We ran r2SCAN meta-GGA on Ca₂Rh in C2/m, no. 12 and found that its volume per atom is 27 Å3/atom. When RbNa₂CeF₆ in R3, no. 146 is calculated with r2SCAN+U, the volume per atom is 17 Å3/atom. We ran r2SCAN meta-GGA on Ca5YIn6 in Immm and found that its volume per atom is 28 Å3/atom. We ran r2SCAN meta-GGA on Ag₇Au₂ in P6̄2m, no. 189 and found that its volume per atom is 18 Å3/atom. We ran r2SCAN+rVV10 on Tl₃I₂Br in Immm, no. 71 and found that its volume per atom is 40 Å3/atom. We ran r2SCAN+rVV10 on C6H6CoN8O4 in C2/c and found that its volume per atom is 10 Å3/atom. As measured, it has a volume of 10.05 Å³/atom (293 K, diffraction). We ran r2SCAN+rVV10 on C₁₀H₁₁F₄N₃O₆ in C2, no. 5 and found that its volume per atom is 9 Å3/atom. We ran r2SCAN+rVV10 on ScZrTe4 in P2/m and found that its volume per atom is 31 Å3/atom. We ran r2SCAN meta-GGA on Zr2FePtBi2 in I-42d and found that its volume per atom is 21 Å3/atom. When Sc₂Mn₁₂GaGe₁₁ in P6̄m2, no. 187 is calculated with r2SCAN meta-GGA, the volume per atom is 14 Å3/atom. When Ti₂Pd₃ in Cmcm, no. 63 is calculated with r2SCAN meta-GGA, the volume per atom is 15 Å3/atom. In the lab, it shows a volume of 15.33 Å³/atom (diffraction). When HfPtAuZn in F-43m is calculated with r2SCAN meta-GGA, the volume per atom is 17 Å3/atom. We ran r2SCAN meta-GGA on Co₂Ni₉Ga in P4/mmm, no. 123 and found that its volume per atom is 11 Å3/atom. We ran r2SCAN meta-GGA on MgMnAu₂ in Fm3̄m, no. 225 and found that its volume per atom is 17 Å3/atom. We ran r2SCAN+rVV10 on RbTl2TmCl6 in R-3 and found that its volume per atom is 32 Å3/atom. We ran r2SCAN meta-GGA on Hf₂TaCo₂ in Immm, no. 71 and found that its volume per atom is 16 Å3/atom. We ran r2SCAN meta-GGA on Tb₃Ir₄Ge₁₃ in Pm3̄n, no. 223 and found that its volume per atom is 18 Å3/atom. When AuIn2 in C2/m is calculated with r2SCAN meta-GGA, the volume per atom is 23 Å3/atom. When AuIn2 (Fm-3m) is measured, the volume is 22.91 Å³/atom (diffraction). We ran r2SCAN+rVV10 on RbCuZnSe₂ in Cmme, no. 67 and found that its volume per atom is 25 Å3/atom. We ran r2SCAN+rVV10 on Sr₂LaZn₂As₄ in C2/m, no. 12 and found that its volume per atom is 25 Å3/atom. When lindgrenite (Cu₃Mo₂O₈(OH)₂) is calculated with r2SCAN meta-GGA, the volume per atom is 12 Å3/atom. As measured, it has a volume of 12.34 Å³/atom (diffraction). When LaRh₂P in Cmcm, no. 63 is calculated with r2SCAN meta-GGA, the volume per atom is 18 Å3/atom. When Sr₂N₂S in C2/c, no. 15 is calculated with r2SCAN meta-GGA, the volume per atom is 21 Å3/atom. We ran r2SCAN+rVV10 on Tl₂TeAt₄ in I4/mmm, no. 139 and found that its volume per atom is 43 Å3/atom. When La₂MgIr₂ in C2/c, no. 15 is calculated with r2SCAN meta-GGA, the volume per atom is 23 Å3/atom. When Bi₃ScMo₂O₁₂ in C2/c, no. 15 is calculated with r2SCAN meta-GGA, the volume per atom is 14 Å3/atom. When CaLa₂VO₆ in R3̄, no. 148 is calculated with r2SCAN+U, the volume per atom is 13 Å3/atom. When Ce₄CI₂BrCl₂ in C2/m, no. 12 is calculated with r2SCAN+U, the volume per atom is 31 Å3/atom. When GeNbTe₆ in C2/m, no. 12 is calculated with r2SCAN+rVV10, the volume per atom is 29 Å3/atom. We ran r2SCAN meta-GGA on MnRh5Pd2 in I4/mmm and found that its volume per atom is 14 Å3/atom. When BaEuZnTe₃ in Cmcm, no. 63 is calculated with r2SCAN+rVV10, the volume per atom is 34 Å3/atom. When SrLaZn₂ in P4/mmm, no. 123 is calculated with r2SCAN meta-GGA, the volume per atom is 28 Å3/atom.